Calculations on Pd7Te [Fm-3m] with DFT-r2SCAN yield a crystallographic density Dx of 11.56 g/cm3, an energy above the convex hull of competing phases of 40 meV per atom, a cohesion energy of 3.99 eV atom⁻¹ and an electronic DOS g(EF) of 1.29 per eV per atom.
Calculations on V3O [C2/m] with DFT-r2SCAN yield a formation energy of -1.12 eV atom⁻¹.
With the study of doping limits (r2SCAN, against HSE06's band edges), we obtain for B4As3P [P-43m] an E_CBM − E_pin for n-type doping of -0.27 eV and a p-type Fermi level limit above Ev of -0.98 eV.
Calculations on Zn2Al [P4/mmm] with DFT-r2SCAN yield a V/N of 14.9 Å³ per atom.
With DFT-r2SCAN, we obtain for He at an interstitial site (He_i) in HfNb3O6 [R-3] (remark: in a cell of 20 atoms) a single-atom helium binding energy in the host of -0.01 eV and a volume change on inserting one He atom of 0.2 Å3.
Calculations on a (110)-oriented surface of AgAlHfSe4 [P4122] with DFT-r2SCAN yield an E_surf of 0.40 J/m².
Calculations on TiTaMo4 [P4/mmm] with DFT-r2SCAN yield a formation energy of -0.16 eV atom⁻¹.
Calculations on KPd2InGe [P4/nmm] with r2SCAN+rVV10 yield a bulk modulus B0 of 45 GPa.
With DFT-r2SCAN, we obtain for ordered LiMg0.3Zn0.7N [C222] a bulk modulus B0 of 121 GPa.
Calculations on a (010)-oriented surface of TaRh6Ga5 [Cmmm] with RPBE yield a RPBE ΔE_ads(*H) of 0.00 eV, a RPBE ΔE_ads(*S) of -0.79 eV and a RPBE adsorption energy difference E_ads(H) − E_ads(S) of 0.79 eV.
Calculations on a (201)-oriented surface of SrLa2Al3O9 [P4/mmm] with DFT-r2SCAN yield an E_surf of 1.30 J/m².
With DFT-r2SCAN, we obtain for Mo2N3 [Cm] a formation energy of -0.51 eV atom⁻¹.
With DFT-r2SCAN, we obtain for AlTi3N2 [P63/mmc] a V/N of 11.8 Å³ per atom.
With DFT-r2SCAN, we obtain for Ir3In3Ge4 [Im-3m] a modulus of elasticity in shear of 56 GPa and a modulus of elasticity of 147 GPa.
Calculations on bismuth(III) telluride [P-3m1] with DFT-HSE06 yield a calculated bandgap energy of 1.06 eV. Experimentally, Bi2Te3 (phase not stated) has a band gap of 0.15 eV (approximate value).
Calculations on manganese monoarsenide [P4/nmm] with DFT-r2SCAN yield a site magnetic moment (max.) of 3.63 μ_B, a saturation magnetic polarisation Js of 0.00 T, an unsigned degree of spin polarisation at EF of 0.00 % and an E(lowest non-FM order) − E(FM) of -99 meV per magnetic atom. In experiments on MnAs (P63/mmc), the ordered moment is 2.7 μB (powder, for Mn, 293 K, form factor extrapolated to H = 0, neutron diffraction) and the saturation magnetisation is 0.84 T (298 K, approximate).
With DFT-r2SCAN, we obtain for CsCuAl2S4 [Ima2] a crystallographic density Dx of 2.78 g/cm3 and a cohesion energy of 4.16 eV atom⁻¹.
Calculations on Ni5GeBi [I4/mmm] with DFT (LDA) yield a crystallographic density Dx of 11.00 g/cm3 and an electronic DOS g(EF) of 0.70 per eV per atom.
Calculations on hexagonal dysprosium(III) hydroxide [P63/m] with r2SCAN+rVV10 yield a V/N of 8.4 Å³ per atom. As measured, it has a volume of 8.74 Å³/atom (diffraction).
Calculations on Bi2Mg6O9 [P-1] with DFT-r2SCAN yield a bulk modulus B0 of 92 GPa.
With r2SCAN+rVV10, we obtain for a (100)-oriented surface of Zn6In5GaAs6Te6 [Pm] an E_surf of 0.42 J/m².
Calculations on Bi2Si3O9 [P63/m] with DFT-r2SCAN yield an electron self-trapping energy of 0.46 eV, an electron polaron level below the CBM of 1.83 eV and a self-trapping energy of a metal- or metalloid-centered electron polaron of 0.46 eV.
With r2SCAN+rVV10, we obtain for GdAg7HgSn3Te4Se8 [P1] a formation energy of -0.35 eV atom⁻¹.
With DFT-r2SCAN, we obtain for Nd6Mg3O2N2Se6F2 [P-1] a crystallographic density Dx of 5.88 g/cm3 and an energy above the convex hull of competing phases of 46 meV per atom.
With DFT-r2SCAN, we obtain for RbCuPdSe5 [P21/m] a bulk modulus B0 of 26 GPa.
With DFT-r2SCAN, we obtain for Rh5HgSn6 [P4/mmm] a total magnetic moment per atom of 0.00 μB/atom.
With r2SCAN+rVV10, we obtain for a (114)-oriented surface of Pd4Pt2Au3Bi [Imm2] an E_surf of 1.65 J/m².
Calculations on Ag15AuHg3In5 [P-3m1] with DFT-r2SCAN yield a crystallographic density Dx of 10.97 g/cm3, an energy above the convex hull of competing phases of 48 meV per atom, a cohesion energy of 2.51 eV atom⁻¹ and an electronic DOS g(EF) of 0.29 per eV per atom.
Calculations on a (112)-oriented surface of Mo2NiRu [I4/mmm] (non-spin-polarized) with DFT-r2SCAN yield an E_surf of 2.67 J/m².
With RPBE, we obtain for the (110) surface of PtCuAl2 [Fm-3m] a RPBE ΔE_ads(*H) of 0.17 eV, a ΔE_ads(CO) at the RPBE level of -0.34 eV and a RPBE-calculated ΔE_ads(H) − ΔE_ads(CO) of 0.51 eV.
With DFT-r2SCAN, we obtain for KCdP [P63/mmc] a formation energy of -0.48 eV atom⁻¹.
With DFT-r2SCAN, we obtain for Zn2SiO5 [Imm2] a crystallographic density Dx of 3.65 g/cm3, an energy above the convex hull of competing phases of 115 meV per atom and a cohesion energy of 4.60 eV atom⁻¹.